Calculated properties

Q: What does r2SCAN give for the point defect Mn$_{\mathrm{Mo}}$ (14-fold site) in Mo$_3$Nb$_4$Rh [Pmmm, No. 47] (on 1 of 12 sublattice sites)?
A: The density of states within about 0.4 eV of the Fermi level is 0.625 states/eV per atom.

Q: What does PBEsol give for the (10-10) surface of Sr2CaAg3 [P-3m1] (4.6 Å film)?
A: The work function is 2.55 eV.

Task: estimate the r2SCAN result for the Co$_2$MgV(110) surface [P4/mmm, No. 123] (6.1-Å-thick slab) (remark: doubtful).
Answer: density of states within about 0.2 eV of the Fermi level 0.795 states/eV per atom, spin polarisation near the Fermi level -41.37 % and largest spin moment on one atom 1.474 μB

Q: What does r2SCAN give for Cd substituting for Au in Pd2Au [I4/mmm] (1 in 9)?
A: The density of states within about 0.4 eV of the Fermi level is 1.068 states/eV per atom.

Task: estimate the LDA result for Bi$_2$Li$_4$Sr [C2/m, No. 12].
Answer: volume 23.0 Å³ per atom

Q: What does HSE06 give for an isolated sheet of CuO$_4$Sn$_3$ [Amm2, No. 38] (2 layers thick)?
A: The density of states within about 0.2 eV of the Fermi level is 0.104 states/eV per atom.

Task: estimate the vdW-DF3-opt2 result for pyrite N$_2$Pt.
Answer: calculated widest gap near the Fermi level 1.509 eV and calculated gap between filled and empty levels 1.509 eV

Q: What does r2SCAN give for the point defect v$_{\mathrm{O}}^{0}$ (next to 2 Li and 2 Nb) in ordered LiTa$_{0.5}$Nb$_{0.5}$O$_3$ [Pmm2, No. 25] (40 atoms per supercell) (remark: doubtful: the moment doesn't fit the electron count, so bands are partly filled on this k-mesh)?
A: The net spin moment of the cell is 1.556 μB and the largest spin moment on one atom is 0.161 μB.

Q: What does PBEsol give for the (100) surface of Ti2Zn5Si [Pbam] (10.9 Å film)?
A: The surface energy is 2.08 J/m².

Q: What does r2SCAN+rVV10 give for the ordered Ga$_{1.5}$Al$_{0.5}$Se$_{0.5}$Te$_{2.5}$(010) surface [Cm, No. 8] (8.3-Å-thick slab)?
A: The surface energy is 0.42 J/m².

Task: estimate the SevenNet-l3i5 (machine-learned potential) result for BaCu$_2$Si [C2/m, No. 12].
Answer: volume 21.6 Å³ per atom

Q: What does HSE06 give for the Cs$_2$Se(010) surface [Fdd2, No. 43] (9.6-Å-thick slab)?
A: The calculated band gap is 2.28 eV.

Task: estimate the LDA result for Cs2RbTcO4 [I-42m].
Answer: calculated band gap 0.73 eV

Task: estimate the GW (G0W0 from r2SCAN) result for the point defect Fe$_{\mathrm{Sb}}$ in Sb$_2$Se$_2$Te [R$\bar{3}$m, No. 166] (on 1 of 14 sublattice sites).
Answer: calculated widest gap near the Fermi level 0.742 eV and calculated gap between filled and empty levels 0.742 eV

Q: What does HSEsol give for Bi$_2$MgSn [I$\bar{4}$2d, No. 122]?
A: The calculated band gap is 0.00 eV.

Task: estimate the mBEEF result for WC-type NW.
Answer: volume 10.0 Å³ per atom
Experiment gives NW (P-6m2) a volume of 10.23 Å³/atom (diffraction).

Q: What does r2SCAN give for the Al$_2$InPSb$_2$(11$\bar{2}$0) surface [P3m1, No. 156] (10.7-Å-thick slab)?
A: The electron affinity is 4.12 eV.

Task: estimate the OFR2 result for Rh5Si3 [Pbam] (remark: doubtful: it includes the strain energy of another functional's geometry).
Answer: formation energy -0.72 eV per atom

Task: estimate the TASK result for an isolated sheet of ordered ScSBr$_{0.5}$I$_{0.5}$ [Pmm2, No. 25] (2 layers thick) (remark: doubtful).
Answer: ionization energy 6.54 eV

Task: estimate the PBEsol result for the point defect Sb$_{\mathrm{Mg}}$ (site 1 of 3) in Mg$_3$MoO$_6$ [R3, No. 146] (on 1 of 21 sublattice sites) (remark: doubtful: the cell isn't fully relaxed).
Answer: net spin moment of the cell 1 μB and largest spin moment on one atom 0.093 μB

Task: estimate the BEEF-vdW result for a neutral Te-on-Sn antisite (site 1 of 2) in PbSn2HgTe4 [P2/m] (32-atom cell).
Answer: density of states within about 0.4 eV of the Fermi level 0.344 states/eV per atom

Q: What does r2SCAN give for Al$_3$IrNiRh [P3m1, No. 156]?
A: The lattice constant a is 4.179 Å and the lattice constant c is 5.129 Å.

Task: estimate the r2SCAN result for a vanadium-on-Au substitution in purple plague (Al$_2$Au) (on 1 of 8 sublattice sites).
Answer: density of states within about 0.4 eV of the Fermi level 0.379 states/eV per atom

Task: estimate the r2SCAN+D3(BJ) result for Pt2PdTeSe5 [Cm].
Answer: formation energy -0.39 eV per atom